First-principles data

* L21 AlMn2V: DFT (LDA) (remark: doubtful) volume 11.4 Å³ per atom
* TaScCl8 (space group No. 3): DFT-PBEsol calculated band gap 1.91 eV
* MoCaSrO4 (space group No. 107): DFT-PBE density 4.950 g/cm³, mean distance to the nearest neighbour 2.104 Å, lattice constant a 3.895 Å, lattice constant c 12.72 Å, mean distance from the Mo site to its 6 nearest neighbours 2.006 Å
* Ti2ZrHfSi4 (space group No. 47), under 3 GPa pressure: DFT (LDA) density of states within about 0.2 eV of the Fermi level 0.509 states/eV per atom
* Sn2SH2 (space group No. 12): DFT (LDA) volume 17.5 Å³ per atom
* Li2CdPb (space group F-43m): DFT-PBE density of states within about 0.2 eV of the Fermi level 0.172 states/eV per atom
* cupric selenide (space group No. 129), uniaxial strain ∥ [110]: +1.6%: PBE+D3(BJ) lattice constant a 3.729 Å, lattice constant c 5.212 Å, density 6.532 g/cm³, mean distance to the nearest neighbour 2.426 Å, shortest distance from Cu to its first shell of neighbours 2.426 Å, longest distance from Cu to its first shell of neighbours 2.665 Å; vs expt.: unstrained CuSe (klockmannite, P63/mmc): density 5.99 g/cm³ (natural mineral)
* Hf3S5Se, isolated sheet, biaxial strain ε_∥ = -0.75%: DFT-PBEsol electron effective mass 0.36 electron masses
* Cr2Hg4As3I3 (space group No. 6), biaxially strained by +1.5% in the (100) plane: DFT (LDA) density of states within about 0.4 eV of the Fermi level 0.240 states/eV per atom, spin polarisation near the Fermi level 69.93 %, largest spin moment on one atom 4.246 μB
* tungsten sulfide selenide (space group No. 187): AM05 calculated smallest direct gap 1.520 eV; vs expt.: WSeS (alloy, P63/mmc): optical gap 1.77 eV (1 layer, micro-photoluminescence peak)
* MnFe2Ni9 (space group Cmmm), -0.5% biaxial strain in the (001) plane: MEAM (force field) energy relative to the unstrained cell 0.446 meV/atom, mean in-plane stress, positive in tension -1.276 GPa
* Ni3PtGe2Si2 (space group No. 99), biaxially strained by -3% in the (001) plane: SevenNet-l3i5 (machine-learned potential) volume 12.9 Å³ per atom
* HfCoO3 (space group No. 148): PET-OMat-S (machine-learned potential) elastic constant C44 53.19 GPa, Poisson's ratio (Hill average) 0.327, longitudinal speed of sound in a polycrystal 5.335 km/s, transverse speed of sound in a polycrystal 2.705 km/s, elastic Debye temperature 397.5 K
* lead zirconate titanate 50/50 (space group No. 107): DFT (LDA) electron effective mass 0.78 electron masses
* Al4GaInN6 (space group No. 8), uniaxial ε_[010] = -2.25%, ε_⊥ = 0: DFT-PBEsol calculated band gap 2.35 eV
* Pb4C3Ge (space group No. 115): DFT-PBEsol formation energy 1.25 eV per atom
* stannite-type copper cadmium tin selenide: PET-OMat-S (machine-learned potential) volume 25.3 Å³ per atom; vs expt.: volume 24.26 Å³/atom (diffraction)
* VNbZnCdO7 (space group No. 1), biaxially strained by -1% in the (001) plane: r2SCAN+rVV10 (remark: doubtful) electron effective mass 1.97 electron masses
* Al2Ga3P2Sb3 (space group No. 44): DFT-r2SCAN calculated band gap 0.70 eV
* PtLi2Sb (space group No. 216): PET-OMAD-S (machine-learned potential) formation energy -0.67 eV per atom
* In2NP (space group P3m1): PET-OMat-S (machine-learned potential) (remark: without LO-TO splitting) highest zone-center phonon 458 cm⁻¹
* ZrHfSi2O8 (space group No. 82): DFT-PBE hole mass (harmonic mean over directions) 1.545 m_e
* Sn5Pb5S6Te4 (space group No. 8), biaxially strained by +2.4% in the (100) plane: PET-OMAD-S (machine-learned potential) volume 29.1 Å³ per atom
* Zn5Cd2MgS8 (space group No. 156): SevenNet-0 (machine-learned potential) elastic constant C44 19.82 GPa